BeSe (P4/nmm), ε_[100] = -0.5%, uniaxial by GFN1-xTB (tight binding) → volume 19.2 Å³ per atom
Fe₃Sn₂Pb (P-6m2) by MACE-MPA-0 (machine-learned potential) → volume 18.8 Å³ per atom
MnPd₂Pb (Fm-3m), (001) in-plane biaxial strain of +2.4% by PBEsol → volume 16.7 Å³ per atom
HgHfBr6 (R-3) by PBEsol → volume 29.2 Å³ per atom
In₃AlSe₆ (R3), (0001) in-plane biaxial strain of -1.5% by PBEsol → volume 23.7 Å³ per atom
4H-SiC, (10-10) in-plane biaxial strain of +1% by PBEsol → volume 10.6 Å³ per atom [experiment: unstrained SiC (51-layer polytype, R3m): volume 10.34 Å³/atom (diffraction)]
Ti₆PdPt (Pm-3), (110) in-plane biaxial strain of +1.5% by EAM (force field) → volume 17.5 Å³ per atom
CH3Cl (Cmc21), at 6 GPa by optB88-vdW → volume 8.9 Å³ per atom
BaO₄ (C2/c) by MACE-MPA-0 (machine-learned potential) → volume 15.1 Å³ per atom
CaRhN (P4/mmm) by rev-vdW-DF2 → volume 16.0 Å³ per atom
Tl₂At₃ (I4₁/amd) by r2SCAN → volume 42.5 Å³ per atom
Ta₃Nb₃As₃SbP₂ (C2) by HSE06 → volume 17.3 Å³ per atom
BaTe₃ (C2/m) by HSE06 → volume 37.5 Å³ per atom
ScNi₄Au (F-43m) by SOGGA → volume 12.6 Å³ per atom
Mg₄SSe₃ (Pm-3m), ε_[001] = -1%, uniaxial by PBEsol → volume 19.4 Å³ per atom
Pt₃Au₂ (P-3m1) by r2SCAN → volume 16.1 Å³ per atom
BaCaAs₂ (P-6m2) by SCAN → volume 31.4 Å³ per atom
TiAlN2 (I41/amd) by PET-OMat-S (machine-learned potential) → volume 9.1 Å³ per atom
ZnIn₂Se₄ (P-42m) by r2SCAN → volume 27.4 Å³ per atom [experiment: ZnIn2Se4 (I-4): volume 26.60 Å³/atom (diffraction)]
SnS₂ (R-3m), (0001) in-plane biaxial strain of +1.6% by rVV10 → volume 24.0 Å³ per atom
HgPbSe₂ (P-4m2), (110) in-plane biaxial strain of +1% by r2SCAN → volume 34.6 Å³ per atom
Mg₂V₂O₇ (C2/m), (100) in-plane biaxial strain of -1.5% by PBEsol → volume 11.9 Å³ per atom [experiment: unstrained Mg2V2O7 (P-1): volume 12.13 Å³/atom (diffraction)]
HfCo₂In (Fm-3m) by r2SCAN → volume 15.0 Å³ per atom
LaLu₂Y₃Bi₆ (C2/m) by PBEsol → volume 30.7 Å³ per atom
Ga2AlBN4 (P-42m), +1.5% biaxial strain in the (001) plane by MS2 → volume 9.9 Å³ per atom
SrCaPtAu (F-43m) by PET-MAD-S 1.6 (machine-learned potential) → volume 24.1 Å³ per atom
SnPbSSe (Cm) by PBEsol → volume 26.0 Å³ per atom
SrIr₂B₂ (Fddd) by HSE06 → volume 15.1 Å³ per atom [experiment: volume 15.19 Å³/atom (diffraction)]
Zr₂W₂C₃ (Imm2) by PBEsol → volume 12.6 Å³ per atom
Ti₅Ga (Cmmm), ε_[001] = +2%, uniaxial by HISS → volume 16.6 Å³ per atom
CsAlSi (P6₃/mmc) by LDA → volume 30.7 Å³ per atom
NbVAg₈ (Cmmm) by PBEsol → volume 16.3 Å³ per atom